DFT results

tetragonal Mn-Ir-Co-Al compound MnIrCoAl (P4/nmm, No. 129), +0.8% [001] uniaxial strain
functional: r²SCAN
net magnetic moment: 1.2 μB/atom

tetragonal titanium nickel zinc germanide TiNi₄Zn₂Ge (P4/mmm, No. 123)
functional: r²SCAN
bulk modulus: 175 GPa

orthorhombic Ti-Co compound TiCo (Pnma, No. 62)
functional: HSE06
computed band gap: 0.0 eV
expt.: TiCo (Pm-3m): band gap 0 eV (a metal, no gap)

tetragonal barium hafnium tantalum oxide Ba₂HfTaO₆ (P4/mmm, No. 123)
functional: HSE06
density of states within about 0.2 eV of the Fermi level: 0.201 states/eV per atom

tetragonal tin magnesium sulfide SnMgS₂ (I4̄2d, No. 122)
functional: PET-MAD-S 1.6 (machine-learned potential)
remark: without LO-TO splitting
highest zone-center phonon frequency: 334 cm-1

TiOF2 (C2/c), on the lattice of VOF2
functional: r²SCAN
mean distance to the nearest neighbour: 1.889 Å
mean distance from the Ti site to its 6 nearest neighbours: 1.910 Å

C40 CrSi₂ (P6₂22, No. 180), -1% [0001] uniaxial strain
functional: r²SCAN
remark: without LO-TO splitting
highest zone-center phonon frequency: 499 cm-1
expt.: CrSi2 (P6222): highest zone-centre phonon 456 cm⁻¹ (the highest Raman-active mode, at 295 K, by Raman spectroscopy, on a single crystal)

Ti2Ni4ZnAl (P-3m1), -3.6% uniaxial strain along [1-100]
functional: HSE06
computed band gap: 0.0 eV

monoclinic ordered Sn₂.₅Si₀.₅C₂ (Cm, No. 8)
functional: r²SCAN
shortest distance from Si to its first shell of neighbours: 2.778 Å
longest distance from Si to its first shell of neighbours: 3.540 Å

monoclinic Pd-Ni compound Pd₃Ni₂ (C2/c, No. 15), (001)-layered antiferromagnetic order
functional: PBEsol
net magnetic moment: 0.0 μB/atom

Mn3CoPt4 (C2/m)
functional: PET-OMat-S (machine-learned potential)
remark: not the ground state; without LO-TO splitting
highest zone-center phonon frequency: 230 cm-1

rhombohedral PtW₂Te₃Se₃ (R3, No. 146)
functional: LAK
density of states within about 0.2 eV of the Fermi level: 0.632 states/eV per atom

hexagonal palladium telluride PdTe (P6₃mc, No. 186)
functional: r²SCAN
density: 7.390 g/cm³
mean distance to the nearest neighbour: 2.594 Å
lattice constant a: 3.967 Å
lattice constant c: 7.715 Å
shortest distance from Pd to another atom: 2.594 Å
expt.: PdTe (kotulskite, nickeline type, P63/mmc): density 9.18 g/cm³

D022 TaPd₃
functional: PBEsol
formation energy: -0.5 eV/atom
expt.: formation enthalpy -144.4 kJ/mol (direct synthesis calorimetry at 1473 K)

tetragonal platinum tin antimonide Pt₅SnSb (P4/mmm, No. 123)
functional: SevenNet-0 (machine-learned potential)
volume: 18 Å³/atom

RuAl2B2 (P4/mbm)
functional: PBEsol
formation energy: -0.3 eV/atom

orthorhombic Mn-Fe-Pd-Ni compound MnFe₄PdNi₂ (Pmmm, No. 47)
functional: PBEsol+DMFT
largest lasting moment of a d shell in the paramagnet: 3.158 μB
largest instantaneous moment of a d shell: 3.428 μB

Ag2AlGaSTe3 (P1)
functional: HSE06
volume: 28 Å³/atom

hcp Ni, +3% [0001] uniaxial strain
functional: PBEsol+DMFT
computed band gap: 0.0 eV
expt.: unstrained Ni (phase not stated): band gap 0 eV (a metal, no gap)

monoclinic Fe-Pt-Mn compound FePt₂Mn₆ (C2/m, No. 12), using the FePt₂Ni₆ cell parameters
functional: PBEsol+DMFT
computed band gap: 0.0 eV

triclinic C₁₀H₇Br₂NO₃S (P1̄, No. 2)
functional: rVV10
volume: 12 Å³/atom
expt.: volume 13.14 Å³/atom (293 K, diffraction)

Au5AgSb (P4/mmm), -4.5% biaxial strain in the (100) plane
functional: SCAN+rVV10
density of states within about 0.2 eV of the Fermi level: 0.350 states/eV per atom
energy relative to the unstrained cell: 22.89 meV/atom
mean in-plane stress, positive in tension: -4.926 GPa

Rb2FeSe2 (Ibam)
functional: r²SCAN
bulk modulus: 23 GPa

orthorhombic KAlSTe (I2₁2₁2₁, No. 24)
functional: PBEsol
mean electron effective mass: 0.28 m_e

cubic Er-Mg-La compound ErMg₂La (Fm3̄m, No. 225)
functional: PBEsol
remark: doubtful: the run may have ended in a false, metastable or unconverged electronic or spin state
density of states within about 0.2 eV of the Fermi level: 5.420 states/eV per atom
mean Fermi velocity: 0.640 10⁵ m/s
spin polarisation near the Fermi level: -79.71 %

tetragonal CsNaPo (P4/nmm, No. 129)
functional: PBEsol
formation energy: -0.9 eV/atom

Mg3Pd4Hg2 (P-3m1)
functional: HSE06
density of states within about 0.2 eV of the Fermi level: 0.289 states/eV per atom

monoclinic manganese tin sulfide MnSnS₄ (P2/m, No. 10), (100)-layered antiferromagnetic order
functional: r2SCAN+rVV10
density: 4.045 g/cm³
mean distance to the nearest neighbour: 2.411 Å

monoclinic benzene (C₆H₆), under an applied pressure of 1.5 GPa
functional: DD-r2SCANH
computed band gap: 6.6 eV

orthorhombic Zr-Ta-Au compound ZrTaAu₈ (Cmmm, No. 65)
functional: r2SCAN-L
density of states within about 0.2 eV of the Fermi level: 0.491 states/eV per atom

orthorhombic Sc-Mn-Co compound Sc₂MnCo₃ (Cmmm, No. 65), using the Sc₂MnRh₃ cell parameters
functional: PBEsol
largest spin moment on one atom: 3.125 μB

hexagonal cesium lutetium telluride CsLuTe₂ (P6₃/mmc, No. 194)
functional: BEEF-vdW
volume: 40 Å³/atom